CdTiH3F3 (space group Pmmm) by PBEsol → lattice constant a 3.641 Å, lattice constant b 3.820 Å, lattice constant c 8.631 Å, density 3.047 g/cm³, mean distance to the nearest neighbour 1.844 Å, shortest distance from Cd to its first shell of neighbours 1.820 Å
PtNiGeSi (space group No. 6), -1.5% biaxial strain in the (010) plane by PBE → lattice constant a 5.391 Å, lattice constant b 3.620 Å, lattice constant c 5.908 Å, density 10.21 g/cm³, mean distance to the nearest neighbour 2.375 Å, shortest distance from Pt to its first shell of neighbours 2.430 Å
Ca$_2$Ge (space group No. 194), at 4 GPa by PBEsol → lattice constant a 4.964 Å, lattice constant c 6.645 Å, density 3.578 g/cm³, mean distance to the nearest neighbour 3.015 Å, shortest distance from Ca to its first shell of neighbours 2.866 Å, longest distance from Ca to its first shell of neighbours 3.322 Å
Y$_3$Ni$_{13}$B$_2$ (space group No. 191), at 4.5 GPa by PBEsol → lattice constant a 4.832 Å, lattice constant c 10.71 Å, density 8.063 g/cm³, mean distance to the nearest neighbour 2.286 Å, shortest distance from Y to its first shell of neighbours 2.790 Å, longest distance from Y to its first shell of neighbours 3.176 Å [expt.: Y3Ni13B2 (P6/mmm) at ambient pressure: a = 4.942 Å (298 K)]
InSn3 (space group Fm-3m), -0.8% uniaxial strain along [111] by r2SCAN → lattice constant a 7.582 Å, density 7.177 g/cm³, mean distance to the nearest neighbour 3.252 Å, shortest distance from Sn to its first shell of neighbours 3.248 Å, longest distance from Sn to its first shell of neighbours 3.295 Å, mean transverse strain 0.383 %
TaVS$_5$ (space group No. 6), at 6 GPa by PBEsol → lattice constant a 4.512 Å, lattice constant b 3.729 Å, lattice constant c 7.299 Å, density 5.311 g/cm³, mean distance to the nearest neighbour 2.278 Å, shortest distance from S to its first shell of neighbours 2.222 Å
ordered Cd$_{0.5}$Hg$_{0.5}$Te (space group No. 156), +2% biaxial strain in the (0001) plane by PBEsol → lattice constant a 4.677 Å, lattice constant c 7.402 Å, density 6.729 g/cm³, mean distance to the nearest neighbour 2.828 Å, shortest distance from Hg to its first shell of neighbours 2.837 Å, longest distance from Hg to its first shell of neighbours 2.843 Å
ZrSiC$_2$ (space group No. 156), at 3 GPa by PBEsol → lattice constant a 3.277 Å, lattice constant c 38.90 Å, density 4.605 g/cm³, mean distance to the nearest neighbour 1.974 Å, shortest distance from Si to its first shell of neighbours 1.840 Å, longest distance from Si to its first shell of neighbours 1.979 Å
Mg3Se2Te (space group P3m1), -0.75% biaxial strain in the (0001) plane by PBEsol → lattice constant a 4.298 Å, lattice constant c 21.12 Å, density 3.522 g/cm³, mean distance to the nearest neighbour 2.600 Å, shortest distance from Mg to its first shell of neighbours 2.571 Å, longest distance from Mg to its first shell of neighbours 2.789 Å
Cu2AlGaS4 (space group I-4), -2% biaxial strain in the (001) plane by PBE → lattice constant a 5.247 Å, lattice constant c 10.84 Å, density 3.919 g/cm³, mean distance to the nearest neighbour 2.288 Å, shortest distance from Ga to its first shell of neighbours 2.311 Å, longest distance from Ga to its first shell of neighbours 2.311 Å
NaLiNbO$_2$ (space group No. 156), at 2.5 GPa by PBE → lattice constant a 2.916 Å, lattice constant c 8.428 Å, density 4.141 g/cm³, mean distance to the nearest neighbour 2.108 Å, shortest distance from O to its first shell of neighbours 1.946 Å, longest distance from O to its first shell of neighbours 2.298 Å
RuNiAl$_3$ (space group No. 107) by PBE → lattice constant a 3.086 Å, lattice constant c 14.05 Å, density 5.972 g/cm³, mean distance to the nearest neighbour 2.533 Å
θ-Ni$_2$Si (space group No. 194) by PBE → lattice constant a 3.917 Å, lattice constant c 4.987 Å, density 7.291 g/cm³, mean distance to the nearest neighbour 2.339 Å [expt.: a = 3.805, c = 4.89 Å (diffraction), density 7.91 g/cm³ (θ, hexagonal, high-temperature)]
ZrFePdSi$_2$ (space group No. 119) by PBE → lattice constant a 3.859 Å, lattice constant c 9.967 Å, density 6.927 g/cm³, mean distance to the nearest neighbour 2.461 Å
NaFe3Si2 (space group Imma) by PBE → lattice constant a 7.008 Å, lattice constant b 9.009 Å, lattice constant c 5.347 Å
ordered Sn$_{0.75}$Ge$_{0.25}$O$_2$ (space group No. 121) by PBEsol → lattice constant a 4.953 Å, lattice constant c 10.63 Å, density 7.088 g/cm³, mean distance to the nearest neighbour 1.938 Å, shortest distance from Sn to its first shell of neighbours 2.019 Å, longest distance from Sn to its first shell of neighbours 2.218 Å
Ti$_2$NbVN$_4$ (space group No. 12), +3.6% biaxial strain in the (001) plane by PBEsol → lattice constant a 10.28 Å, lattice constant b 3.094 Å, lattice constant c 5.050 Å, density 6.201 g/cm³, mean distance to the nearest neighbour 2.069 Å, shortest distance from Ti to its first shell of neighbours 2.023 Å
Na2TaNbO6 (space group P4/mmm) by PBE → lattice constant a 3.977 Å, lattice constant c 7.954 Å, density 5.488 g/cm³, mean distance to the nearest neighbour 2.149 Å
MoVS$_4$, two-dimensional (2D) nanosheet by PBEsol → lattice constant a 3.137 Å, lattice constant b 5.445 Å, mean distance to the nearest neighbour 2.344 Å, height between the outermost atoms 3.054 Å, shortest distance from Mo to its first shell of neighbours 2.379 Å, longest distance from Mo to its first shell of neighbours 2.384 Å
ordered Ta$_{0.5}$Nb$_{0.5}$P (space group No. 44), +2.4% biaxial strain in the (010) plane by PBE → lattice constant a 3.413 Å, lattice constant b 3.282 Å, lattice constant c 11.70 Å, density 8.511 g/cm³, mean distance to the nearest neighbour 2.557 Å, shortest distance from Ta to its first shell of neighbours 2.552 Å
antimonselite (Sb$_2$Se$_3$), +3% biaxial strain in the (100) plane by r²SCAN+D3(BJ) → lattice constant a 11.69 Å, lattice constant b 4.106 Å, lattice constant c 11.87 Å, density 5.600 g/cm³, mean distance to the nearest neighbour 2.636 Å, shortest distance from Se to its first shell of neighbours 2.594 Å [expt.: Sb2Se3 (orthorhombic, Pnma): a = 11.741, b = 3.962, c = 11.585 Å (40 K, Pnma setting, powder XRD, on the paper's own axes); unstrained Sb2Se3 (orthorhombic, Pnma): density 5.8 g/cm³]
ordered AlW$_{0.5}$Mo$_{0.5}$ (space group No. 12), +2% biaxial strain in the (001) plane by r2SCAN → lattice constant a 5.543 Å, lattice constant b 8.708 Å, lattice constant c 2.708 Å, density 8.898 g/cm³, mean distance to the nearest neighbour 2.708 Å, shortest distance from W to its first shell of neighbours 2.708 Å
La$_2$YLuO$_6$ (space group No. 6), -1.5% uniaxial strain along [100] by PBE → lattice constant a 5.848 Å, lattice constant b 3.781 Å, lattice constant c 6.686 Å, density 7.164 g/cm³, mean distance to the nearest neighbour 2.267 Å, shortest distance from Lu to its first shell of neighbours 2.190 Å
calcite-type ScBO3 (space group R-3c) by PBE → lattice constant a 4.791 Å, lattice constant c 15.45 Å, density 3.367 g/cm³, mean distance to the nearest neighbour 1.538 Å, shortest distance from B to its first shell of neighbours 1.387 Å, longest distance from B to its first shell of neighbours 1.387 Å [expt.: a = 4.759, c = 15.321 Å (calcite type), density 3.47 g/cm³ (calcite, X-ray)]